Calculated properties

With B3LYP, we obtain for NaCl-type rubidium iodide (remark: without LO-TO splitting) a top zone-centre optical mode of 62 cm-1. Experimentally, RbI (Fm-3m) has a highest zone-centre phonon of 76 cm⁻¹ (film, far-infrared transmission).